Calculated properties

* KTiVO₅ [P2₁/c]: r2SCAN+rVV10 formation energy -2.8 eV/atom
* MgSeO₄ [Cmcm]: diffusion Monte Carlo on cohesion (with LDA's fixed nodes) cohesive energy by diffusion Monte Carlo 4.12 eV per atom
* NiTa₂O₆ [Immm]: PBE calculated least direct gap 0.35 eV
* Y(OH)₂F [P1̄]: HSE06 calculated least direct gap 7.06 eV
* Li₃FeN₂ [Ibam]: HSE06 calculated band gap 3.1 eV
* LuRhBe [P6₃/mmc]: r²SCAN magnetic moment 0.0 μB/atom
* BeCrN2 [P63mc]: r²SCAN bulk modulus 294 GPa
* LiGdW2O8 [P2/c]: r2SCAN+U largest atomic moment 6.86 μB, magnetisation 0.00 T, lead of parallel spins over the best other order -1 meV per magnetic atom
* NdCrGe3 [P63/mmc]: PBE volume 19 Å³/atom [observed: volume 18.50 Å³/atom (295 K, diffraction)]
* CaBi3 [P63/mmc]: r²SCAN formation energy -0.4 eV/atom
* Zr₆NiSb₂ [P6̄2m]: PBE magnetic moment 0.0 μB/atom
* CsGeIBr2 [P4bm]: r2SCAN+rVV10 formation energy -1.1 eV/atom
* Sc₂TcO₅ [C2/c]: r²SCAN formation energy -3.0 eV/atom
* KFe₂F₆ [Imm2]: r2SCAN+U volume 14 Å³/atom
* Mn₂CoGa [R3̄m]: PBE formation energy -0.1 eV/atom
* V3Fe4Cu [Cmmm]: r²SCAN volume 12 Å³/atom
* NaAgF₄ [C2/m]: HSE06 calculated band gap 3.3 eV
* NbMnBe [P6̄2m]: r²SCAN formation energy -0.2 eV/atom
* cubic perovskite LiSrF₃: HSE06 calculated band gap 9.5 eV
* K₂Na₂O(O₂) [P6̄m2]: HSE06 calculated least direct gap 3.47 eV, density 2.51 g/cm³
* BaSr3O4 [Pm-3m]: G0W0 from r2SCAN, before the exciton calculated band gap by G0W0, before the exciton 4.64 eV
* Cs2Ba2PtPo2 [R-3m]: r²SCAN volume 46 Å³/atom
* RbCrHfF₇ [Cmc2₁]: r2SCAN+U formation energy -3.5 eV/atom
* KNa₂VO₄ [I4̄2m]: r²SCAN formation energy -2.4 eV/atom
* monoclinic FeAsO₄ [P2₁/c]: r2SCAN+U formation energy -1.5 eV/atom [observed: formation enthalpy -899 kJ/mol, or -1.553 eV/atom (298.15 K, calorimetry)]
* BaMgGe [P4/nmm]: r²SCAN density 4.51 g/cm³, energy above competing phases -102 meV/atom, cohesive energy 3.19 eV/atom, states at Fermi level 0.08 per eV per atom [observed: density 4.56 g/cm³ (anti-PbFCl type, from cell volume, X-ray)]
* Mg3Cu4Be5 [P1]: r²SCAN density 4.39 g/cm³, cohesive energy 3.38 eV/atom, states at Fermi level 0.25 per eV per atom
* NiO [Fm-3m], bands: r2scan: r²SCAN width W of the frontier d bands 4.44 eV, strongest hopping in the frontier d bands 0.364 eV, spread of the frontier d orbitals' levels 1.49 eV
* SiBCP [R3m]: PBE formation energy -0.3 eV/atom
* ordered K₀.₅Li₀.₅F [C2/c]: HSE06 formation energy -2.9 eV/atom
* Ce3U2O8N2 [C2/m]: r2SCAN+U formation energy -3.2 eV/atom
* hexagonal Tb(OH)₃ [P6₃/m]: r²SCAN formation energy -2.1 eV/atom